Calculated properties

crystal, space group, case, functional, result, experiment
LiNaNb2O6, "R3, rhombohedral", biaxially strained by +1.2% in the (0001) plane, PBEsol, lattice constant a 5.400 Å; length of lattice vector c 13.71 Å; crystal density 4.488 g/cc; mean nearest-neighbour distance 1.963 Å; shortest Nb–X distance (X in the first shell) 1.888 Å; largest Nb–ligand distance in the first coordination shell 2.113 Å, -
Cu5In3O4, "C2/m, monoclinic", -, PBE, lattice constant a 7.934 Å; cell length b 5.967 Å; length of lattice vector c 9.111 Å; crystal density 5.671 g/cc; mean nearest-neighbour distance 2.002 Å; lattice parameter β (conventional cell) 99.58 °, -
Al2Ga2PSb3, Amm2, at 1.5 GPa, PBEsol, lattice constant a 4.188 Å; cell length b 8.380 Å; length of lattice vector c 11.84 Å; crystal density 4.713 g/cc; mean nearest-neighbour distance 2.503 Å; shortest P–X distance (X in the first shell) 2.409 Å, -
Co2PtSc3Sn3, "P-62m, hexagonal", -, PBE, lattice constant a 7.401 Å; length of lattice vector c 3.518 Å, -
GeO4Sn3, "Cm, monoclinic", -, rev-vdW-DF2, lattice constant a 5.023 Å; cell length b 4.623 Å; length of lattice vector c 11.83 Å; crystal density 5.958 g/cc; mean nearest-neighbour distance 2.082 Å; lattice parameter β (conventional cell) 91.31 °, -
CoMo2NiP2, "P-62m, hexagonal", pressure: 1.5 GPa, PBE, lattice constant a 5.797 Å; length of lattice vector c 7.545 Å; crystal density 8.427 g/cc; mean nearest-neighbour distance 2.281 Å; shortest Ni–X distance (X in the first shell) 2.209 Å; largest Ni–ligand distance in the first coordination shell 2.816 Å, -
TaNbO5, Pmc21, -1.5% biaxial strain in the (001) plane, r²SCAN, lattice constant a 3.504 Å; cell length b 11.88 Å; length of lattice vector c 5.625 Å; crystal density 5.016 g/cc; mean nearest-neighbour distance 1.853 Å; shortest Ta–X distance (X in the first shell) 1.820 Å, -
GeIn2Te4, -, nanosheet, r²SCAN, lattice constant a 4.253 Å; mean nearest-neighbour distance 2.911 Å; distance between the outermost atomic planes 10.37 Å; shortest In–X distance (X in the first shell) 2.867 Å; largest In–ligand distance in the first coordination shell 3.187 Å, -
Se4SnZr, -, nanosheet, PBEsol, lattice constant a 3.700 Å; cell length b 6.686 Å; mean nearest-neighbour distance 2.683 Å; distance between the outermost atomic planes 3.200 Å; shortest Se–X distance (X in the first shell) 2.672 Å; largest Se–ligand distance in the first coordination shell 2.776 Å, -
Au4Cu3PdSn4, "C2/m, monoclinic", pressure: 6 GPa, r²SCAN, lattice constant a 5.686 Å; cell length b 12.91 Å; length of lattice vector c 5.699 Å; crystal density 12.40 g/cc; mean nearest-neighbour distance 2.667 Å; shortest Au–X distance (X in the first shell) 2.630 Å, -
GeO8Si3, "Cmmm, orthorhombic", -, PBEsol, lattice constant a 5.991 Å; cell length b 6.037 Å; length of lattice vector c 5.468 Å; crystal density 4.784 g/cc; mean nearest-neighbour distance 1.781 Å; shortest Ge–X distance (X in the first shell) 1.859 Å, -
FeMnNi, "P3m1, trigonal", -, PBEsol, lattice constant a 2.427 Å; length of lattice vector c 5.983 Å; crystal density 9.220 g/cc; mean nearest-neighbour distance 2.369 Å, -
GeO6SnZn2, "R3, rhombohedral", +1% uniaxial strain parallel to [0001], LDA, lattice constant a 5.109 Å; length of lattice vector c 13.82 Å; crystal density 6.667 g/cc; mean nearest-neighbour distance 1.937 Å; shortest O–X distance (X in the first shell) 1.874 Å; largest O–ligand distance in the first coordination shell 2.308 Å, -
FePt2Ni, P4/mmm, at 1.5 GPa, PBE, lattice constant a 3.856 Å; length of lattice vector c 3.673 Å; crystal density 15.35 g/cc; mean nearest-neighbour distance 2.663 Å; shortest Ni–X distance (X in the first shell) 2.663 Å; largest Ni–ligand distance in the first coordination shell 2.726 Å, "FePt2Ni (ferronickelplatinum, P4/mmm) at ambient pressure: a = 3.871, c = 3.635 Å, density = 15.39 g/cm³ (calculated from X-ray cell)"
CuAu-I ordered As2GaIn, "P-4m2, tetragonal", pressure: 1.5 GPa, r²SCAN, lattice constant a 4.123 Å; length of lattice vector c 5.880 Å; crystal density 5.556 g/cc; mean nearest-neighbour distance 2.499 Å, -
1T-PtSSe, -, "P3m1 chemical order, 100% hetero-pairs", PBE+D3(BJ), lattice constant a 3.678 Å; length of lattice vector c 23.53 Å; crystal density 9.224 g/cc; mean nearest-neighbour distance 2.450 Å, -
KLiNb2O6, "C2, monoclinic", biaxially strained by +0.8% in the (001) plane, r²SCAN, lattice constant a 5.307 Å; cell length b 9.700 Å; length of lattice vector c 5.475 Å; crystal density 3.865 g/cc; mean nearest-neighbour distance 2.024 Å; shortest Nb–X distance (X in the first shell) 1.930 Å, -
gahnite (Al2O4Zn), -, +0.75% uniaxial strain parallel to [111], PBEsol, lattice constant a 8.124 Å; crystal density 4.543 g/cc; mean nearest-neighbour distance 1.929 Å; shortest Al–X distance (X in the first shell) 1.922 Å; largest Al–ligand distance in the first coordination shell 1.928 Å; mean lateral strain ε_lat -0.164 %, "unstrained Al2O4Zn (gahnite, Fd-3m): density = 4.6 g/cm³ (specific gravity); unstrained Al2O4Zn (spinel, Fd-3m): a = 8.09 Å"
Hf3Si3N8, R3, -, PBE, lattice constant a 9.250 Å; length of lattice vector c 6.713 Å; crystal density 7.328 g/cc; mean nearest-neighbour distance 1.808 Å; shortest Hf–X distance (X in the first shell) 1.969 Å; largest Hf–ligand distance in the first coordination shell 2.212 Å, -
MoN2Ti3, "Imm2, orthorhombic", +0.75% uniaxial strain parallel to [010], r²SCAN, lattice constant a 4.148 Å; cell length b 4.211 Å; length of lattice vector c 8.603 Å; crystal density 5.914 g/cc; mean nearest-neighbour distance 2.025 Å; shortest N–X distance (X in the first shell) 1.980 Å, -
HfZr2TiSi4, Pm, -, PBE, lattice constant a 5.238 Å; cell length b 3.761 Å; length of lattice vector c 6.881 Å; crystal density 6.384 g/cc; mean nearest-neighbour distance 2.574 Å; lattice parameter β (conventional cell) 90.47 °, -
corundum-type Lu2S3, -, -, r²SCAN, lattice constant a 6.726 Å; length of lattice vector c 18.22 Å; crystal density 6.227 g/cc; mean nearest-neighbour distance 2.651 Å, "a = 6.722, c = 18.16 Å (ε, Al2O3 structure), density = 6.26 g/cm³ (corundum)"
Ta2VW3, "Cmmm, orthorhombic", -, PBEsol, lattice constant a 3.162 Å; cell length b 4.520 Å; length of lattice vector c 13.27 Å; crystal density 16.89 g/cc; mean nearest-neighbour distance 2.678 Å, -
Li4Na2HgPb, P4/mmm, -0.8% biaxial strain in the (001) plane, PBEsol, lattice constant a 4.931 Å; length of lattice vector c 6.730 Å; crystal density 4.886 g/cc; mean nearest-neighbour distance 2.976 Å; shortest Pb–X distance (X in the first shell) 2.966 Å; largest Pb–ligand distance in the first coordination shell 3.487 Å, -
AlAs3GaIn2P, "Cm, monoclinic", biaxially strained by -1.2% in the (001) plane, PBEsol, lattice constant a 13.47 Å; cell length b 4.068 Å; length of lattice vector c 7.182 Å; crystal density 4.975 g/cc; mean nearest-neighbour distance 2.444 Å; shortest P–X distance (X in the first shell) 2.359 Å, -
Cu7InO4, "P2/m, monoclinic", biaxially strained by -1.5% in the (100) plane, PBE, lattice constant a 4.532 Å; cell length b 5.851 Å; length of lattice vector c 6.730 Å; crystal density 5.884 g/cc; mean nearest-neighbour distance 1.915 Å; shortest Cu–X distance (X in the first shell) 1.855 Å, -
CsNb2N6, Fd-3m, at 7.5 GPa, PBE, lattice constant a 10.32 Å; crystal density 4.872 g/cc; mean nearest-neighbour distance 2.122 Å; average Nb-site bond length (6 nearest neighbors) 2.010 Å, -
Li5Ni9P7, "P-6, hexagonal", -, PBE, lattice constant a 9.006 Å; length of lattice vector c 3.635 Å, -
CN2Nb3, "C2/m, monoclinic", -, PBEsol, lattice constant a 10.33 Å; cell length b 3.112 Å; length of lattice vector c 8.811 Å; crystal density 8.265 g/cc; mean nearest-neighbour distance 2.184 Å; lattice parameter β (conventional cell) 115.3 °, -
O6P2Zn, "Cc, monoclinic", -0.5% uniaxial strain parallel to [010], PBEsol, lattice constant a 7.688 Å; cell length b 7.626 Å; length of lattice vector c 16.47 Å; crystal density 3.075 g/cc; mean nearest-neighbour distance 1.563 Å; shortest P–X distance (X in the first shell) 1.488 Å, "O6P2Zn (Cc): a = 7.635, b = 7.608, c = 16.335 Å (single crystal, 293 K, single-crystal X-ray diffraction, on the paper's own axes); unstrained O6P2Zn (amorphous): density = 2.88 g/cm³ (melt-quenched glass)"
GeSi3W2, "Imma, orthorhombic", -, PBE, lattice constant a 4.608 Å; cell length b 9.229 Å; length of lattice vector c 7.967 Å; crystal density 10.29 g/cc; mean nearest-neighbour distance 2.616 Å; shortest W–X distance (X in the first shell) 2.602 Å, -
C5Ta3Ti2, "C2/m, monoclinic", +0.75% uniaxial strain parallel to [010], r²SCAN, lattice constant a 9.859 Å; cell length b 4.456 Å; length of lattice vector c 6.972 Å; crystal density 10.71 g/cc; mean nearest-neighbour distance 2.183 Å; shortest Ta–X distance (X in the first shell) 2.188 Å, -